Computed values

Within DFT (PBE), MgCdZn2S4 (space group Pm) is found to have a formation energy of -0.9 eV atom⁻¹.

Ba3SrMo4O16 (space group P1) was studied in HSE06@PBE, where its calculated minimum direct band gap equals 5.832 eV.

AgNa$_{3}$S$_{2}$ (space group Ibam) was studied in DFT (PBEsol), where its cell parameter a equals 6.356 Å, its cell length b equals 12.44 Å, its c lattice constant equals 6.906 Å, its D$_{calc}$ equals 2.931 g/cm3, its nearest-neighbor distance averaged over all atoms equals 2.556 Å and its distance from sulfur to the closest atom in its first coordination shell equals 2.357 Å. In experiments on it, a = 6.38, b = 12.581, c = 6.896 Å (diffraction, on the paper's own axes).

Sn$_{4}$Se$_{5}$Te$_{3}$ (space group Cm) was studied in PBE+D3(BJ), where its avg. NN distance at the Sn site (6 neighbors) equals 2.989 Å.

Within GW (G₀W₀@PBE), BAsO4 (space group I-4) (on the lattice of BPO4) is found to have a calculated minimum direct band gap of 7.412 eV.

GeBi$_{2}$S$_{2}$Te$_{2}$ (space group Imm2) (under 3 GPa) was studied in DFT (PBE), where its longest S–X distance (X = first-shell neighbor) equals 3.059 Å and its dilatation ΔV/V equals -8.097 %.

Within DFT (PBEsol), HfZr2NbSi4 (space group Pmmm) (remark: doubtful: it includes the strain energy of another functional's geometry) is found to have a formation energy of -0.6 eV atom⁻¹.

Within DFT (PBE), WMoS4 (space group P-6m2) (-1% biaxial strain in the (0001) plane) is found to have a calculated E$_{gap}$ of 0.8 eV. In the lab, unstrained WMoS4 (alloy, P63/mmc) shows a band gap of 1.4 eV (photoluminescence at ambient conditions).

Within DFT (PBEsol), TiHfSrBaO$_{6}$ (space group F-43m) is found to have an average volume per atom of 13 A^3/atom.

Ga$_{2}$Pt$_{2}$TaSc (space group Pmc2$_{1}$) was studied in DFT (PBEsol), where its density of states within about 0.4 eV of the Fermi energy equals 0.625 states/eV per atom.

Within DFT (PBEsol), Co$_{2}$RuMnGe$_{2}$ (space group P-3m1) is found to have a magnetization M of 0.8 Bohr magnetons per atom.

Within DFT (LDA), tetragonal perovskite barium titanium oxide (under biaxial strain of -3% in the (100) plane) (remark: doubtful; without LO-TO splitting) is found to have a top zone-centre optical mode of 552 cm⁻¹. Experiment gives unstrained BaTiO3 (P4mm) a highest zone-centre phonon of 515 cm⁻¹ (single crystal, Raman).

PtCoSi$_{2}$ (space group Pm) (under 3 GPa) was studied in DFT (PBEsol), where its density of states within about 0.4 eV of the Fermi energy equals 0.250 states/eV per atom.

TaK$_{2}$SbO$_{6}$ (space group P4/mmm) was studied in DFT (PBEsol), where its bulk modulus K equals 180 GPa.

Within DFT (LDA), NiO (space group P4/nmm) is found to have a density of states within about 0.4 eV of the Fermi energy of 0.791 states/eV per atom.

Within DFT (r2SCAN), Sn$_{3}$Si$_{7}$ (space group R3m) (under biaxial strain of -0.8% in the (0001) plane) is found to have a cell parameter a of 4.056 Å, a c lattice constant of 50.45 Å, a D$_{calc}$ of 3.830 g/cm3, a nearest-neighbor distance averaged over all atoms of 2.441 Å, a distance from tin to the closest atom in its first coordination shell of 2.532 Å and a longest Sn–X distance (X = first-shell neighbor) of 2.608 Å.

Within PBEsol+D3(BJ), CdMgPI (space group P3m1) ((0001) in-plane biaxial strain of +1%, no out-of-plane cell relaxation) (remark: without LO-TO splitting) is found to have a top zone-centre optical mode of 403 cm⁻¹.

Within PET-OMat-S (machine-learned potential), GaNi$_{2}$LaSi (space group I4mm) is found to have a formation energy of -0.7 eV atom⁻¹.

Within RPBE, ScAlO3 (space group R3c) is found to have an effective mass of electrons of 3.23 m_e.

trimagnesium diarsenide (space group Pn-3m) (under biaxial strain of +2.4% in the (001) plane) was studied in DFT (r2SCAN), where its E$_{strain}$ equals 9.293 meV/atom and its average in-plane stress (tensile positive) equals 2.568 GPa.

Within DFT (PBEsol), β-MnO2 (space group P42/mnm) (+1% uniaxial strain along [001]) is found to have an average volume per atom of 9 A^3/atom. In experiments on unstrained MnO2 (P42/mnm), the volume is 9.25 Å³/atom (diffraction).

rock salt titanium mononitride (-2% axial strain in the [001] direction) was studied in GFN1-xTB (tight binding) (remark: without LO-TO splitting), where its top zone-centre optical mode equals 342 cm⁻¹.

VInTe$_{4}$ (space group P2/m) (under biaxial strain of +1.5% in the (001) plane) was studied in PBE+D3(BJ), where its magnetization M equals 0.1 Bohr magnetons per atom.

Within DFT (PBE), La2YAl3O9 (space group Cmmm) (-1.6% biaxial strain in the (001) plane) is found to have a calculated E$_{gap}$ of 3.0 eV.

Within DFT (PBEsol), Ni20B6Sn3 (space group Fm-3m) is found to have a maximum atom-resolved spin moment of 0.048 μ_B.

Within DFT (PBEsol), AuSn2Sb2 (space group Aea2) (-2% biaxial strain in the (001) plane) is found to have a cell parameter a of 6.436 Å, a cell length b of 11.82 Å, a c lattice constant of 6.569 Å, a D$_{calc}$ of 9.008 g/cm3, a nearest-neighbor distance averaged over all atoms of 2.859 Å and a distance from gold to the closest atom in its first coordination shell of 2.858 Å.

Within DFT (PBE), a freestanding sheet of Sn$_{2}$S$_{3}$Se (remark: doubtful) is found to have a conduction band minimum below the vacuum level of 5.2 eV.

Hf2SnO6 (space group P-3m1) was studied in DFT (r2SCAN), where its hole conductivity effective mass (directional harmonic mean) equals 0.965 m_e.

Within GW (G₀W₀@LDA), rock salt muriate of potash (space group Fm-3m) is found to have a calculated minimum direct band gap of 8.047 eV. Experiment gives KCl (Fm-3m) a band gap of 8.7 eV.

Within DFT (LDA), rutile SnO2 (space group P42/mnm) is found to have a lowest zone-center optical phonon frequency (negative if imaginary) of 58.10 cm⁻¹.

AlPtMo$_{3}$Nb$_{3}$ (space group Pmm2) (-3% axial strain in the [100] direction) was studied in DFT (PBEsol), where its calculated E$_{gap}$ equals 0.0 eV.

Within DFT (PBEsol), SnAl$_{2}$O$_{5}$ (space group Cmcm) ((001) in-plane biaxial strain of +1.6%, no out-of-plane cell relaxation) is found to have an E$_{strain}$ of 6.770 meV/atom and an average in-plane stress (tensile positive) of 6.139 GPa.